Calculations on Cd2BeO3 in Imm2, No. 44 with HSE06 hybrid DFT yield a calculated bandgap of 1.95 eV. With WC, we obtain for In3Sb2 in P-3m1, No. 164 an electronic density of states near the Fermi level (within about 0.2 eV) of 0.365 states/eV per atom. Calculations on WVN2 in P-62m, No. 189 with PET-OMAD-S (machine-learned potential) yield a Debye characteristic temperature from elastic data of 640.8 K. With DFT (PBEsol), we obtain for Al3AsSb2 in Imm2, No. 44 (external pressure of 3 GPa) an atomic volume of 25.8 Å³ per atom. With PET-OMAD-S (machine-learned potential), we obtain for AuPd2Zn in P4/mmm an atomic volume of 14.8 Å³ per atom. With HSE06 hybrid DFT, we obtain for SrSe (strontium selenide) in P6_3/mmc, No. 194 a calculated Eg^dir of 3.457 eV. Experimentally, SrSe (phase not stated) has a smallest direct gap of 4.47 eV (2 K, at X). Calculations on ordered HgBr0.5I0.5 in P4_2cm, No. 101 with MS-B86bl (remark: doubtful: it includes the strain energy of another functional's geometry) yield an E_form of 0.12 eV/atom. With r2SCAN+rVV10, we obtain for ZrHf2S4Te2 in P3m1, No. 156 (remark: without LO-TO splitting) a highest optical phonon frequency at Γ of 314 cm⁻¹. With HSE06 hybrid DFT, we obtain for Ta2NiAl3 in P63/mmc an atomic volume of 14.6 Å³ per atom. Calculations on Zr4Ta4CuAu3 in I4mm with MACE-MPA-0 (machine-learned potential) yield an atomic volume of 19.1 Å³ per atom. With r2SCAN meta-GGA, we obtain for MgLiCuSnSe4 in I-4 a hole effective mass (harmonic mean over directions) of 0.475 mₑ, a highest zone-center phonon frequency of the computed cell of 353.2 cm⁻¹ and an alloy formation enthalpy from the I-4 parent compounds MgCu2SnSe4 and MgLi2SnSe4 of 7.802 meV/atom. Calculations on AlW3Ta4 in Pmmm, No. 47 with MACE-MPA-0 (machine-learned potential) yield an atomic volume of 16.9 Å³ per atom. With DFT-LDA, we obtain for rock-salt zirconium nitride (-1.5% [111] uniaxial strain) an atomic volume of 11.5 Å³ per atom. Experimentally, unstrained ZrN (Fm-3m) has a volume of 11.99 Å³/atom (diffraction). Calculations on CGe5 in P3m1 with HSE06 hybrid DFT (remark: doubtful: it includes the strain energy of another functional's geometry) yield an E_form of 0.46 eV/atom. With PET-OMat-S (machine-learned potential), we obtain for ordered Mg0.75Hg0.25S in Cmmm, No. 65 (remark: without LO-TO splitting) a highest optical phonon frequency at Γ of 303 cm⁻¹. Calculations on Zn4Cs4AsP3 in Imm2, No. 44 with DFT (PBEsol) (remark: doubtful) yield an average electron effective mass of 0.33 mₑ.